cubic GaLiNiRh in F-43m, no. 216 was studied in PET-OMat-S (machine-learned potential), where its formation energy per atom equals -0.46 eV/atom.
tetragonal Ag4Mg5Tl in P4/mmm, no. 123 was studied in vdW-DF3-opt2, where its density of electronic states g(E) within roughly 0.2 eV on either side of the Fermi level equals 0.287 states/eV per atom.
Within DFT (r2SCAN), monoclinic AlBMn in C2/m, no. 12 (ε_biax = +3.6% in the (001) plane) (remark: doubtful: the gap is so narrow that the bands may be crossed or inverted) is found to have a calculated minimum vertical band gap of 0.311 eV.
Within DFT (PBEsol), orthorhombic BaCsI3 in Cmcm, no. 63 is found to have a CBM effective mass of 0.67 m₀.
Within DFT (r2SCAN), tetragonal Co2Si2Y in I4/mmm, no. 139 (at p = 5 GPa) is found to have an a-axis lattice constant of 3.817 Å, a c lattice constant of 9.610 Å, a ρ of 6.236 g/cm³, an average distance from each atom to its closest neighbor of 2.383 Å, a shortest center-to-vertex distance in the Y coordination polyhedron of 2.969 Å and a maximum distance from Y to its first-shell neighbors of 3.068 Å. Experimentally, Co2Si2Y (I4/mmm) at ambient pressure has a = 3.888, c = 9.734 Å (powder, X-ray diffraction).
orthorhombic CoNi7Pd3Pt in Pmm2, no. 25 was studied in DFT (r2SCAN), where its ρ equals 11.12 g/cm³, its average distance from each atom to its closest neighbor equals 2.551 Å, its a-axis lattice constant equals 3.663 Å, its b lattice parameter equals 3.714 Å, its c lattice constant equals 10.80 Å and its average distance from the Pd site to its 12 nearest neighbors equals 2.587 Å.
Within DFT (PBEsol), orthorhombic MoPd3Rh5 in Imm2, no. 44 is found to have a density of electronic states g(E) within roughly 0.2 eV on either side of the Fermi level of 1.002 states/eV per atom.
Within DFT (r2SCAN), monoclinic Fe2Ni2PdPt2 in C2/m, no. 12 (uniaxial [001] strain of +1%) is found to have a net magnetic moment μ of 1.23 Bohr magnetons per atom.